According to PBE, a 2D form of AgInI2 has a valence band maximum below the vacuum level of 5.6 eV. At the PBE level, double perovskite barium zinc tungstate shows a calculated smallest direct gap of 3.201 eV. At the MACE-MPA-0 (machine-learned potential) level, Ta2NbC3 (space group Immm) shows a volume of 11 Å³/atom. According to r2SCAN, cubic SrZrO3 (space group Pm-3m) has a density ρ of 5.280 g/cm^3, an average nearest-neighbor distance of 2.245 angstrom, a cell length a of 4.147 angstrom and an average of the 12 shortest interatomic distances from the Sr site of 2.933 angstrom. In experiments on it, the density is 5.48 g/cm³ (cubic, theoretical (X-ray) density) and a = 4.154 Å (cubic perovskite). At the MACE-MPA-0 (machine-learned potential) level, alpha-gallium sesquioxide (space group R-3c) (under biaxial strain of +0.8% in the (0001) plane) shows a volume of 10 Å³/atom. Experiment gives unstrained Ga2O3 (C2/m) a volume of 10.44 Å³/atom (273 K, diffraction). According to PBEsol, Li2InCd (space group Fm-3m) (remark: doubtful) has a density of states within about 0.2 eV of the Fermi energy of 0.281 states/eV per atom and an average Fermi velocity of 12.28 10⁵ m/s. At the PBE level, chalcopyrite copper aluminum selenide (under biaxial strain of +3% in the (001) plane) shows a volume of 23 Å³/atom. When unstrained CuAlSe2 (I-42d) is measured, the volume is 21.54 Å³/atom (diffraction). According to LDA, Pt2AuAg (space group P2/m) (+1.8% [010]/[001] shear strain) (remark: doubtful) has an average Fermi velocity of 6.452 10⁵ m/s.